Calculated properties

Fe5B6 (Cmmm) was studied in r2SCAN+rVV10, where its volume equals 7.8 Å^3/atom.
Within DFT (r2SCAN), CdBiO3 (R3) is found to have a volume of 14.4 Å^3/atom.
Within r2SCAN+rVV10, AgSbSe3 (C2/m) is found to have a volume of 26.7 Å^3/atom.
Within hybrid DFT (HSE06), MoLa6O12 (R-3) is found to have a volume of 15.9 Å^3/atom.
Bi5SnPt3 (P31m) was studied in DFT (PBEsol), where its volume equals 25.1 Å^3/atom.
Within DFT (r2SCAN), VCd11Hg12O24 (C2/m) is found to have a volume of 16.1 Å^3/atom.
Nd4C2O (R-3m) was studied in r2SCAN+D4, where its volume equals 21.4 Å^3/atom.
BeSr2P2 (Cmc21) was studied in DFT (r2SCAN), where its volume equals 24.8 Å^3/atom.
CaNi3ZnAl (P2/m) was studied in DFT (r2SCAN), where its volume equals 14.7 Å^3/atom.
OsSc3C4 (Immm) was studied in DFT (r2SCAN), where its volume equals 11.5 Å^3/atom. Measurements on it find a volume of 11.51 Å³/atom (293 K, diffraction).
Within r2SCAN+rVV10, SnAu4 (C2/m) is found to have a volume of 18.3 Å^3/atom.
Cd5OS4 (I-4m2) was studied in HSE06+D3, where its volume equals 22.4 Å^3/atom.
Within r2SCAN+rVV10, MgAg2SiTe4 (I-42m) is found to have a volume of 30.8 Å^3/atom.
Within r2SCANh, Zr8Bi15LuO40 (P1) is found to have a volume of 13.3 Å^3/atom.
Y2Te3 (Fddd) was studied in r2SCAN+rVV10, where its volume equals 34.6 Å^3/atom.
SnCa7Sr24O32 (R3m) was studied in PBE0, where its volume equals 16.5 Å^3/atom.
Within DFT (r2SCAN), Mn4Fe3Al (P4mm) is found to have a volume of 13.1 Å^3/atom.
Li2Ti4O8H (Pc) was studied in DFT (r2SCAN), where its volume equals 10.2 Å^3/atom.
SnTi3 (Pm-3m) (spin-paired calculation) was studied in r2SCAN+rVV10, where its volume equals 17.8 Å^3/atom.
Within DFT (r2SCAN), AuMgEr (P-62m) is found to have a volume of 22.0 Å^3/atom.
Within r2SCAN+rVV10, Sn2Li6Na (Pnnm) is found to have a volume of 18.6 Å^3/atom.
Within hybrid DFT (HSE06), beta-Sr2SiO4 is found to have a volume of 14.1 Å^3/atom.
NbSe5 (Cmcm) was studied in r2SCAN+D4, where its volume equals 25.2 Å^3/atom.
Ti8CdPb7O24 (P4mm) was studied in B3LYP, where its volume equals 14.2 Å^3/atom.